DFT results

Task: estimate the PET-OMat-S (machine-learned potential) result for trigonal NbSi5C6 (P3m1) (-0.8% equibiaxial strain in (0001)).
Answer: volume 11 Å³ per atom

Task: estimate the PET-OMAD-S (machine-learned potential) result for rhombohedral BaMgC2O6 (R-3m).
Answer: volume 12 Å³ per atom
Measurements on it find a volume of 12.21 Å³/atom (diffraction).

Task: estimate the rSCAN result for germanium-I.
Answer: volume 23 Å³ per atom
In experiments on it, the volume is 22.64 Å³/atom (298 K, diffraction).

Task: estimate the PET-OMat-S (machine-learned potential) result for orthorhombic In2GaSbAs2 (Imm2).
Answer: volume 30 Å³ per atom